DFT results

tetragonal CuInSn$_{2}$P$_{4}$ (I$\bar{4}$), +1.2% [001] uniaxial strain by PBEsol → lattice parameter a 5.670 Å, cell parameter along the c axis 11.52 Å, mass per unit volume 4.838 g/cm^3, average nearest-neighbour interatomic distance 2.375 Å, shortest P–neighbor distance in the first coordination shell 2.277 Å, d$_{max}$ from P to its first coordination shell 2.549 Å
1T-tantalum disulphide by LDA → electronic DOS in a window of about ±0.2 eV centered on the Fermi energy 0.449 states/eV per atom, Fermi velocity averaged over the Fermi surface 5.787 10⁵ m/s
CrN (I4/mmm), at 2.5 GPa by PBEsol → atomic volume 8.4 Å^3/atom; vs expt.: CrN (Fm-3m) at ambient pressure: volume 8.92 Å³/atom (diffraction)
SnC (P3m1) by PET-OMAD-S (machine-learned potential) → heat of formation 0.75 eV/atom